Calculations on magnesium aluminum oxide spinel (Fd3̄m, no. 227) with the RPA on the volume (on r2SCAN's orbitals) yield a volume by the RPA of 9.51 Å³ per atom. As measured, it has a volume of 9.45 Å³/atom (diffraction).
Calculations on the (112̄0) surface of potassium hexafluoroarsenate (KAsF₆) (R3̄, no. 148) with r2SCAN yield a surface energy of 0.12 J/m².
Calculations on D03-ordered triiron aluminide with OFR2 yield a density of 7.02 g/cm³ and a states at Fermi level of 0.78 per eV per atom. When it is measured, the density is 6.72 g/cm³ (DO3, listed for Cr-containing Fe3Al (about 5% Cr, minor Mo, Nb, Zr, B)).
Calculations on the (11-23) surface of Mg2AlCr3S8 (R-3m) with r2SCAN (remark: may be polar) yield a surface energy of 0.91 J/m².
Calculations on Na2BaTa2O7 (I4/mmm) with r2SCAN yield a bulk modulus of 127 GPa.
Calculations on CdBeO2 (I-42d) with r2SCAN yield a calculated band gap of 1.93 eV.
Calculations on the Mn₃P(110) surface (I4̄, no. 82) with r2SCAN yield a work function of 3.85 eV.
With r2SCAN, we obtain for calcite-type strontium carbonate a magnetic moment of 0.00 μB per atom.
With a photovoltaic cell's simulation (drift-diffusion, with HSE06's gap and AMSET on r2SCAN's bands), we obtain for HgLiRbS₂ (I4̄m2, no. 119) a cell efficiency under the laser at 450 nm of 49.5 %, a fill factor under the laser at 450 nm of 87 %, a short-circuit current per watt under the laser at 450 nm of 347 mA/W and an open-circuit voltage under the laser at 450 nm of 1.64 V.
Calculations on ZnAlSbTe (R3m) with r2SCAN yield a density of 4.88 g/cm³, an energy above competing phases of 9 meV/atom and a cohesive energy of 2.88 eV/atom.
Calculations on AuCs₃Ge₄ (Pmmn, no. 59) with HSE06 yield a calculated least direct gap of 1.45 eV and a calculated band gap with spin-orbit coupling of 1.24 eV.
Calculations on Au₃K₂RbP₂ (R3̄m, no. 166) with r2SCAN+rVV10 yield a volume of 26.4 Å³ per atom.